DFT results

CaCd2P2 (space group P-3m1) | PBEsol | lattice constant a: 4.254 Å | lattice constant c: 6.938 Å | density: 4.993 g/cm³ | mean distance to the nearest neighbour: 2.673 Å [experiment: a = 4.277, c = 7.031 Å (diffraction), density 4.87 g/cm³ (CaAl2Si2 type, X-ray density, X-ray diffraction)]
Zr6RuRh (space group I4/mmm), (001) plane strained biaxially by -3.6% | r2SCAN | lattice constant a: 4.492 Å | lattice constant c: 15.58 Å | density: 7.938 g/cm³ | mean distance to the nearest neighbour: 2.888 Å | shortest distance from Zr to its first shell of neighbours: 2.807 Å | longest distance from Zr to its first shell of neighbours: 3.925 Å
Ba2Au2Zn (space group C2/m), (001) plane strained biaxially by +1.6% | r2SCAN | lattice constant a: 12.35 Å | lattice constant b: 4.644 Å | lattice constant c: 12.08 Å | density: 7.902 g/cm³ | mean distance to the nearest neighbour: 2.949 Å | shortest distance from Ba to its first shell of neighbours: 3.313 Å
SrO2 (strontium dioxide) (space group Pnma) | PBEsol | lattice constant a: 8.144 Å | lattice constant b: 4.854 Å | lattice constant c: 5.152 Å | density: 3.901 g/cm³ | mean distance to the nearest neighbour: 1.815 Å | shortest distance from Sr to its first shell of neighbours: 2.477 Å [experiment: SrO2 (tetragonal, I4/mmm): density 4.71 g/cm³ (X-ray density)]